When orthorhombic TiSiO4 (space group #65) is calculated with r2SCAN+D3(BJ), the volume is 9.0 Å³ per atom. We ran HSE06@PBE on rhombohedral perovskite CsGeCl3 (under uniaxial strain of +1.5% in the [1-100] direction) and found that its calculated smallest direct gap is 2.833 eV. When cubic NiSiAs (space group #216) is calculated with PBEsol, the lowest optical phonon at the zone centre (negative if imaginary) is 186.7 cm⁻¹. When orthorhombic NbW2MoSe8 (space group #44) is calculated with TPSS, the calculated band gap is 0.00 eV. We ran PBEsol on rhombohedral Sc2GaAl2N5 (space group #166) and found that its bulk modulus is 231 GPa. We ran PBEsol on cubic Ti3Ag (space group #221) and found that its elastic constant C44 is 16.99 GPa, its Poisson's ratio (Hill average) is 0.427, its longitudinal speed of sound in a polycrystal is 4.886 km/s, its transverse speed of sound in a polycrystal is 1.742 km/s and its elastic Debye temperature is 231.7 K. We ran PET-OMat-S (machine-learned potential) on orthorhombic Co3Ni2Si10 (space group #71) and found that its energy of formation is -0.43 eV per atom. When orthorhombic InAlO3 (space group #74) ((010) in-plane biaxial strain of -1%) is calculated with PBE, the lattice constant a is 5.255 Å, the lattice constant b is 7.664 Å, the lattice constant c is 5.058 Å, the density is 6.188 g/cm³, the mean distance to the nearest neighbour is 1.950 Å and the shortest distance from O to its first shell of neighbours is 1.892 Å. Experiment gives unstrained Ta2O5 (Amm2) a band gap of 4.0 eV (powder, diffuse reflectance). We ran HSE06 on orthorhombic Ta2O5 (space group #59) (+2.25% biaxial (001) strain at constant perpendicular cell length) and found that its calculated smallest direct gap is 4.167 eV. As measured, HgGa2S4 (defect chalcopyrite, I-4) has a density of 5 g/cm³. We ran r2SCAN on HgGa2S4 (space group C2) and found that its lattice constant a is 7.899 Å, its lattice constant b is 10.26 Å, its lattice constant c is 5.586 Å, its density is 4.858 g/cm³ and its mean distance to the nearest neighbour is 2.327 Å. We ran PBEsol on YLuAl2O6 (space group P-3m1) (-2% biaxial strain in the (10-10) plane) and found that its mean electron mass is 0.39 electron masses. We ran PBE on hexagonal Zr3Al3C5 (space group #194) (at the lattice parameters of Ti3Al3C5) and found that its density of states within about 0.4 eV of the Fermi level is 0.085 states/eV per atom. When orthorhombic RbYOSe (space group #25) is calculated with PBEsol, the density is 3.789 g/cm³, the mean distance to the nearest neighbour is 2.464 Å, the lattice constant a is 3.766 Å, the lattice constant b is 4.619 Å, the lattice constant c is 6.786 Å and the mean distance from the Se site to its 2 nearest neighbours is 2.717 Å. We ran r2SCAN on lithiophilite (LiMnPO4) (under uniaxial strain of -3% in the [001] direction) (remark: not the ground state) and found that its net moment is 0.71 μB per atom. When Pt2NiAg2Cu7 (space group Pmm2) is calculated with r2SCAN, the density of states within about 0.4 eV of the Fermi level is 0.427 states/eV per atom. When unstrained SrO (cubic, Fm-3m) is measured, the shear modulus is 59 GPa (polycrystal, 293 K) and the Young's modulus is 143 GPa (293 K, polycrystal average from single-crystal data). We ran rigid-ion Morse (force field) on cubic SrO (space group #225) (at the lattice parameters of BaO) and found that its shear modulus (Hill average) is 23.54 GPa, its Young's modulus (Hill average) is 52.19 GPa, its elastic constant C11 is 45.24 GPa, its elastic constant C12 is 10.72 GPa and its elastic constant C44 is 28.98 GPa. We ran PBEsol on tetragonal HfGeO4 (space group #119) and found that its hole mass (harmonic mean over directions) is 3.937 m_e. We ran PBE on monoclinic ordered Ta0.25Nb0.75Se2 (space group #10) ((100) in-plane biaxial strain of +1.5%) and found that its density of states within about 0.4 eV of the Fermi level is 0.660 states/eV per atom. When rhombohedral CoNiGe4 (space group #166) is calculated with LDA, the volume is 14.4 Å³ per atom. We ran PBEsol on InGaAl2N4 (space group P-42m) (+1.6% uniaxial strain along [001], other dimensions held) and found that its mean distance to the nearest neighbour is 1.955 Å, its shortest distance from Al to its first shell of neighbours is 1.923 Å and its longest distance from Al to its first shell of neighbours is 1.923 Å. In experiments on CrN (Fm-3m), the ordered moment is 2.4 μB (for Cr, in the orthorhombic phase below the Néel point, by neutron diffraction). We ran LDA on rock-salt CrN (space group #225) (remark: not the ground state) and found that its density of states within about 0.2 eV of the Fermi level is 0.846 states/eV per atom, its mean Fermi velocity is 3.435 10⁵ m/s, its spin polarisation near the Fermi level is 16.33 % and its largest spin moment on one atom is 1.262 μB. We ran r2SCAN on a nanosheet of PbBi2Se4 (uniaxial strain of +1% in the sheet plane, transverse to the shortest primitive vector) and found that its mean distance to the nearest neighbour is 2.946 Å, its height between the outermost atoms is 10.56 Å, its shortest distance from Pb to its first shell of neighbours is 3.060 Å, its longest distance from Pb to its first shell of neighbours is 3.066 Å and its transverse strain in the plane is -0.251 %. When orthorhombic ordered PbTe0.5S0.5 (space group #69) is calculated with SevenNet-0 (machine-learned potential) (remark: doubtful: it relaxed to a cell whose proportions differ from the given one's by over 8%), the volume is 30.5 Å³ per atom. We ran PBE+U on orthorhombic Sr2InCrO5 (space group #46) and found that its lattice constant a is 16.20 Å, its lattice constant b is 5.770 Å and its lattice constant c is 5.617 Å. When orthorhombic BaPbZr2O6 (space group #25) (under uniaxial strain of +3% in the [001] direction) is calculated with LDA, the lattice constant a is 4.083 Å, the lattice constant b is 8.160 Å, the lattice constant c is 4.283 Å, the density is 7.249 g/cm³, the shortest distance from Ba to its first shell of neighbours is 2.800 Å and the longest distance from Ba to its first shell of neighbours is 3.206 Å. When monoclinic MnFePd (space group #8) is calculated with PBE, the volume is 13.2 Å³ per atom. We ran vdW-DF2 on trigonal La2ScLuO6 (space group #156) and found that its volume is 15.4 Å³ per atom. We ran PBE+D3(BJ) on a nanosheet of As2S3 (uniaxial strain of -1% in the sheet plane, transverse to the shortest primitive vector) and found that its calculated smallest direct gap is 2.160 eV. We ran r2SCAN on tetragonal Hf2ZrNbO8 (space group #115) (remark: doubtful: it includes the strain energy of another functional's geometry) and found that its energy of formation is -3.49 eV per atom. When TaW3 (space group R-3m) is calculated with EAM (force field) (remark: doubtful: it relaxed to a cell whose proportions differ from the given one's by over 8%; without LO-TO splitting), the top optical phonon is 170 cm⁻¹. When monoclinic Nb2Ni2GeSi3 (space group #6) is calculated with WC (remark: doubtful: it includes the strain energy of another functional's geometry), the energy of formation is -0.38 eV per atom. We ran PBE on orthorhombic ordered CoS0.5Se0.5 (space group #21) (at the lattice parameters of Fe2SSe) and found that its net moment is 0.00 μB per atom.